Computed values

crystal	symmetry	system	theory	remark	result	experiment
YSc2AlN4	Cmmm	-	optB88-vdW	-	theoretical widest gap near the Fermi level 0.255 eV; theoretical gap between filled and empty levels 0.255 eV	-
monoclinic YSc4In3N8	C2/m	-	DFT-PBEsol	-	theoretical widest gap near the Fermi level 1.006 eV; theoretical gap between filled and empty levels 1.006 eV	-
rhombohedral RbScTe2	R-3m	substitutional antimony on the tellurium site, 1 of 14 replaced	hybrid DFT (HSE06)	-	theoretical widest gap near the Fermi level 1.335 eV; theoretical gap between filled and empty levels 0.000 eV	-
monoclinic Sn3PtS6Te2	Cm	substitutional aluminum on the tin site (next to 4 S and 2 Te), 1 of 12 replaced	hybrid DFT (HSE06)	-	theoretical widest gap near the Fermi level 0.299 eV; theoretical gap between filled and empty levels 0.000 eV	-
NaAuPbTe2	P-1	-	PBE0	-	theoretical widest gap near the Fermi level 2.102 eV; theoretical gap between filled and empty levels 2.102 eV	-
tetragonal K2PtBr4 (potassium tetrabromoplatinate(II))	P4/mmm	substitutional selenium on the bromine site, 1 of 16 replaced	DFT-PBEsol	doubtful	theoretical widest gap near the Fermi level 0.846 eV	-
alpha-cristobalite germania	-	substitutional beryllium on the germanium site, 1 of 8 replaced	hybrid DFT (HSE06)	-	theoretical widest gap near the Fermi level 2.458 eV; theoretical gap between filled and empty levels 1.566 eV; net spin moment of the cell 2 μB; largest spin moment on one atom 0.443 μB	undoped GeO2 (rutile, P42/mnm): band gap = 4.68 eV (10 K, optical absorption)
chalcopyrite magnesium silicon arsenide	-	substitutional antimony on the magnesium site, 1 of 16 replaced	hybrid DFT (HSE06)	-	theoretical widest gap near the Fermi level 0.542 eV; theoretical gap between filled and empty levels 0.000 eV	undoped MgSiAs2 (I-42d): optical gap = 1.83 eV (at an unstated temperature)